Computed values

When Pb2CdS2Se (Cm, no. 8) is calculated with DFT-r2SCAN, the shortest distance from Pb to its first shell of neighbours is 2.763 Å and the longest distance from Pb to its first shell of neighbours is 3.329 Å.
We ran MACE-MPA-0 (machine-learned potential) on V6IrNi (Pm-3) and found that its shear modulus (Hill average) is 90.03 GPa, its Young's modulus (Hill average) is 233.0 GPa, its elastic constant C11 is 323.1 GPa, its elastic constant C12 is 121.5 GPa, its elastic constant C44 is 83.47 GPa and its Poisson's ratio (Hill average) is 0.294.
We ran TPSS on PtRh3 (P4/mmm, no. 123) and found that its volume is 14.2 Å³/atom.
When Ca2SrWO6 (C2/m) is calculated with DFT-HSE06, the elastic Debye temperature is 406.0 K.
We ran SevenNet-l3i5 (machine-learned potential) on CaZnSn (P63mc) (at 0.5 GPa) and found that its volume is 24.0 Å³/atom. In experiments on CaZnSn (P63mc) at ambient pressure, the volume is 23.86 Å³/atom (diffraction).
We ran DFT-HSE06 on MgBe2HgTe4 (P-42m) and found that its transverse speed of sound in a polycrystal is 2.055 km/s and its elastic Debye temperature is 225.0 K.
When NaZnAsO4 (I-4) (-1% uniaxial strain along [100]) is calculated with DFT-HSE06, the calculated smallest direct gap is 5.223 eV.
We ran DFT-HSE06 on Cs2MoBr6 (Fm-3m, no. 225) and found that its largest spin moment on one atom is 1.806 μB.
When Y2ZrP3 (Fmmm) is calculated with HISS+SOC, the density of states within about 0.4 eV of the Fermi level is 0.216 states/eV per atom.
We ran DFT-r2SCAN on BaSe3 (P-421m) (at 0.5 GPa) and found that its calculated band gap is 1.34 eV. In experiments on BaSe3 (P-421m) at ambient pressure, the band gap is 1.6 eV (powder, optical absorption edge).
When PdAl2 (Fm-3m, no. 225) (+2.4% (001) biaxial strain) is calculated with DFT-HSE06 (remark: without LO-TO splitting), the top optical phonon is 300 cm-1.
We ran PET-OMAD-S (machine-learned potential) on Sc3RhIn3Si2 (P-62m) and found that its lowest optical phonon at the zone centre (negative if imaginary) is 103.8 cm⁻¹.
We ran AM05 on WZ aluminum arsenide ([0001] axis strained uniaxially by -2.4%) and found that its volume is 22.7 Å³/atom. In experiments on unstrained AlAs (F-43m), the volume is 22.67 Å³/atom (diffraction).
We ran DFT-PBEsol on Ag3Mg2BiO6 (C2/m, no. 12) and found that its energy of formation is -1.28 eV/atom.
When IrNi (Pmmn, no. 59) is calculated with AM05, the bulk modulus is 307 GPa.
When Ta2WMoC4 (Amm2, no. 38) is calculated with DFT-r2SCAN, the electron-phonon coupling constant λ is 0.931 and the electrons' mean free path at 300 K is 2.350 nm.